We ran DFT (LDA) on β-silicon carbide and found that its ε_∞ (isotropic average) is 6.971, its orientationally averaged refractive index in the long-wavelength limit is 2.640 and its n_e − n_o is 0.000. As measured, it has an electronic permittivity of 6.52 and a refractive index of 2.65 (cubic, at 589 nm). As measured, SiC (phase not stated) has a size of the birefringence of 0.043 (single crystal, at 589 nm).

We ran RPBE on β-Si3N4 [P63/m] (-1.6% biaxial strain in the (0001) plane) and found that its ε_∞ (isotropic average) is 4.200. Experimentally, unstrained Si3N4 (P63/m) has an electronic permittivity of 4.

When AlIn₂P₂As [P3m1] (under 0.5 GPa) is calculated with DFT-PBE (remark: doubtful), the ε_∞ (isotropic average) is 10.99 and the orientationally averaged refractive index in the long-wavelength limit is 3.315.

We ran DFT-PBE on ordered ZrCoSb₀.₇₅P₀.₂₅ [P4̄3m] (remark: doubtful) and found that its ε_∞ (isotropic average) is 18.67 and its orientationally averaged refractive index in the long-wavelength limit is 4.321.

When SnTiS₄ [I4̄] (uniaxial strain ∥ [001]: -3%) is calculated with DFT (LDA) (remark: doubtful), the ε_∞ (isotropic average) is 8.186.

When ordered BeSe₀.₇₅S₀.₂₅ [P4̄3m] (biaxial ε_∥ = -3%, (111) plane) is calculated with PBE+D3(BJ), the ε_∞ (isotropic average) is 5.918.

When vacancy-ordered double perovskite rubidium hexachloropalladate is calculated with DFT (LDA) (remark: doubtful), the ε_∞ (isotropic average) is 3.503 and the orientationally averaged refractive index in the long-wavelength limit is 1.872.

When KRbSn2O3 [R-3m] (+1.6% biaxial strain in the (0001) plane) is calculated with DFT (LDA) (remark: doubtful), the ε_∞ (isotropic average) is 5.507.

We ran DFT-PBE on ordered CuIn₀.₅Al₀.₅O₂ [P3̄m1] (remark: doubtful) and found that its ε_∞ (isotropic average) is 5.426 and its orientationally averaged refractive index in the long-wavelength limit is 2.329.

We ran DFT-PBEsol on zinc blende gallium nitride [F4̄3m] (under 4 GPa) and found that its ε_∞ (isotropic average) is 5.818. Experiment gives GaN (zinc blende, F-43m) at ambient pressure an electronic permittivity of 5.35 (single crystal, 300 K).

When NaCl-type sodium bromide is calculated with DFT-PBEsol, the ε_∞ (isotropic average) is 2.943, the orientationally averaged refractive index in the long-wavelength limit is 1.716 and the n_e − n_o is 0.000. Experimentally, it has an electronic permittivity of 2.6 (rocksalt, long-wavelength electronic) and a refractive index of 1.6412 (at 589.3 nm).

We ran DFT-PBEsol on ordered ZnS₀.₄Se₀.₄Te₀.₂ [I4̄m2] (uniaxial strain ∥ [001]: +3%) (remark: doubtful) and found that its ε_∞ (isotropic average) is 7.506 and its orientationally averaged refractive index in the long-wavelength limit is 2.740.

We ran DFT-PBEsol on titanium orthosilicate [F4̄3m] and found that its ε_∞ (isotropic average) is 2.597, its orientationally averaged refractive index in the long-wavelength limit is 1.612 and its n_e − n_o is 0.000.

When hexagonal lanthanum oxide [P3̄m1] (biaxial ε_∥ = -3%, (112̄0) plane) is calculated with DFT-PBE, the ε_∞ (isotropic average) is 4.900 and the orientationally averaged refractive index in the long-wavelength limit is 2.214. In the lab, unstrained La2O3 (P-3m1) shows an electronic permittivity of 4 (refractive index squared) and a refractive index of 2.03 (at 589 nm).

When ordered Sn₀.₅Ge₀.₂₅Si₀.₂₅O₂ [Cmm2] is calculated with DFT-PBE (remark: doubtful), the ε_∞ (isotropic average) is 4.442.

We ran DFT-PBE on ordered Sn₀.₅Si₀.₅O₂ [P4̄2₁m] (in the unit cell of SnGeO₄) (remark: doubtful) and found that its ε_∞ (isotropic average) is 4.691 and its orientationally averaged refractive index in the long-wavelength limit is 2.166.

When alpha-lithium aluminate is calculated with PBE+D3(BJ), the ε_∞ (isotropic average) is 3.103, the orientationally averaged refractive index in the long-wavelength limit is 1.762 and the n_e − n_o is -0.057. In experiments on LiAlO2 (phase not stated), the refractive index is 1.624 (at 589 nm, in the basal plane).

When InGaP2 [Pmn21] (-1.5% biaxial strain in the (001) plane) is calculated with DFT-PBE (remark: doubtful), the ε_∞ (isotropic average) is 11.05 and the orientationally averaged refractive index in the long-wavelength limit is 3.325.

When MoSeTe [P6₃mc] (biaxial ε_∥ = +0.5%, (0001) plane) is calculated with PBE+D3(BJ) (remark: doubtful), the ε_∞ (isotropic average) is 16.56 and the orientationally averaged refractive index in the long-wavelength limit is 4.069.

When anti-Ruddlesden-Popper Sr4Sb2O [I4/mmm] is calculated with DFT-PBE (remark: doubtful), the ε_∞ (isotropic average) is 9.102 and the orientationally averaged refractive index in the long-wavelength limit is 3.017.

We ran DFT-PBEsol on Zn₂Cd₃CaS₆ [P3m1] and found that its ε_∞ (isotropic average) is 5.777 and its orientationally averaged refractive index in the long-wavelength limit is 2.404.

When CaH2O2 [P-3m1] is calculated with DFT (LDA), the ε_∞ (isotropic average) is 2.802, the orientationally averaged refractive index in the long-wavelength limit is 1.674 and the n_e − n_o is -0.073. Measurements on it find a refractive index of 1.574 (at 589 nm) and a size of the birefringence of 0.029 (portlandite, optically negative).

We ran DFT-PBE on ScLuSi₂O₇ [C2] and found that its ε_∞ (isotropic average) is 3.416 and its orientationally averaged refractive index in the long-wavelength limit is 1.848.

We ran DFT-PBEsol on ZnCdMgO₃ [P3m1] (remark: doubtful) and found that its ε_∞ (isotropic average) is 5.082 and its orientationally averaged refractive index in the long-wavelength limit is 2.254.

When InAlN2 [I-42d] (+2.4% biaxial strain in the (001) plane) is calculated with DFT-PBEsol (remark: doubtful), the ε_∞ (isotropic average) is 6.324 and the orientationally averaged refractive index in the long-wavelength limit is 2.515.

When SnO2 [P42/nmc] is calculated with DFT-PBEsol (remark: doubtful), the ε_∞ (isotropic average) is 5.628 and the orientationally averaged refractive index in the long-wavelength limit is 2.372. In the lab, SnO2 (rutile, P42/mnm) shows an electronic permittivity of 3.9 and a refractive index of 2.006.

When cadmium metagermanate [R3̄c] (biaxial ε_∥ = +1%, (0001) plane) is calculated with DFT-PBEsol (remark: doubtful), the ε_∞ (isotropic average) is 5.355 and the orientationally averaged refractive index in the long-wavelength limit is 2.314.

When zinc sulfide [F4̄3m] (in the unit cell of ZnSe) is calculated with DFT-PBEsol, the ε_∞ (isotropic average) is 6.291, the orientationally averaged refractive index in the long-wavelength limit is 2.508 and the n_e − n_o is 0.000. In experiments on unstrained ZnS (F-43m), the refractive index is 2.37 (at 589 nm). In experiments on unstrained ZnS (wurtzite, P63mc), the size of the birefringence is 0.004 (single crystal, at 1400 nm). In experiments on unstrained ZnS (zinc blende, F-43m), the electronic permittivity is 5.1.

When TiSiC₂ [P3m1] (in the unit cell of ZrSiC₂) is calculated with DFT-PBEsol (remark: doubtful), the ε_∞ (isotropic average) is 14.68 and the orientationally averaged refractive index in the long-wavelength limit is 3.831.

We ran DFT-PBEsol on rubidium cadmium bromide [P6₃/mmc] and found that its ε_∞ (isotropic average) is 3.476, its orientationally averaged refractive index in the long-wavelength limit is 1.865 and its n_e − n_o is 0.038.

We ran DFT-PBE on AlGa₂PAs₂ [I4̄m2] (biaxial ε_∥ = +3%, (001) plane) (remark: doubtful) and found that its ε_∞ (isotropic average) is 12.45 and its orientationally averaged refractive index in the long-wavelength limit is 3.529.

We ran PBE+D3(BJ) on gallium(II) sulfide [P6̄m2] (biaxial ε_∥ = +1.5%, (0001) plane) (remark: doubtful) and found that its ε_∞ (isotropic average) is 6.640 and its orientationally averaged refractive index in the long-wavelength limit is 2.577. Experiment gives unstrained GaS (P63/mmc) a refractive index of 2.715 (at 633 nm). Experiment gives unstrained GaS (beta, hexagonal layered, P63/mmc) an electronic permittivity of 6.54 (single crystal, in the basal plane, 300 K, refractive index dispersion from transmission and reflection).